First-principles data

Formula	Space group	Case	Functional	Remark	Result	experiment
zinc-blende BP	F-43m	neutral P antisite on the B site, in the boron-rich limit, using a cell of 32 atoms	LAK	doubtful: it includes the strain energy of another functional's geometry	formation enthalpy 5.7 eV	-
Hf3CN2	C2/m	neutral missing Hf atom (site 1 of 2), 30 atoms/cell	PBEsol	-	D(E) averaged from about 0.4 eV below to about 0.4 eV above E_F 0.205 states/eV per atom	-
β-Sn3N4	P63/m	(0001) face, thickness t = 6.9 Å	PBE	-	E_vac − E_VBM 5.8 eV	Sn3N4 (Fd-3m): ionisation energy = 5.9 eV (film)
marcasite FeTe2	Pnnm	(010) face, thickness t = 15.4 Å	PBEsol	doubtful	D(E) averaged from about 0.2 eV below to about 0.2 eV above E_F 0.651 states/eV per atom	-
Fe3CoPdNi	Cm	(010) face, thickness t = 7.2 Å	PBEsol	-	mean NN distance 2.424 Å; film thickness (nucleus to nucleus) 5.581 Å; minimum nearest-neighbour distance 2.375 Å	-
CdZnTe2	P3m1	Bi dopant on a Cd site (site 1 of 3), on 1 of 9 sublattice sites	PBE	-	lattice parameter a 4.542 Å; c-axis length 22.51 Å; average of the 4 shortest interatomic distances from the doping site 3.060 Å; relative change in volume per atom 2.165 %	-
NbSn2	Fddd	(010) face, thickness t = 7.4 Å	r2SCAN+rVV10	-	D(E) averaged from about 0.2 eV below to about 0.2 eV above E_F 0.587 states/eV per atom	-
Mo2Ag2Cu	I4mm	neutral Ag antisite on the Cu site, vs. pure elements, 25 atoms/cell	PBE	-	formation enthalpy 0.5 eV	-
Ni2CuZn3	P4/mmm	(110) face, thickness t = 3.8 Å	PBEsol	-	specific surface energy 1.7 J/m2	-
Ge2Si3C3Sn2	R3m	-	r2SCAN	-	D(E) averaged from about 0.4 eV below to about 0.4 eV above E_F 0.075 states/eV per atom	-
InAlTe3	R-3	(0001) face, thickness t = 13.0 Å	PBEsol	-	specific surface energy 0.1 J/m2	-
InAl3C3	P-6m2	Pb dopant on an In site, on 1 of 4 sublattice sites	PBE	-	D(E) averaged from about 0.4 eV below to about 0.4 eV above E_F 0.285 states/eV per atom	-
Sc3Al2N5	C2/m	(100) face, thickness t = 10.4 Å	r2SCAN	-	specific surface energy 2.0 J/m2	-
GeS2	-	Ga dopant on a Ge site in a sheet, 25% Ga-doped	PBEsol	-	calculated widest band gap in the vicinity of the Fermi level 1.437 eV; calculated energy separation between the highest filled and lowest empty states 0.000 eV	-
Sb2SeTe2	R3m	2D sheet, layer number N = 1	PBE+D3(BJ)	-	hole effective mass (harmonic mean over directions) 0.299 m0	-
Nb2CO2Se	P21	(100) face, thickness t = 16.3 Å	PBEsol	-	CBM depth below vacuum 5.9 eV	-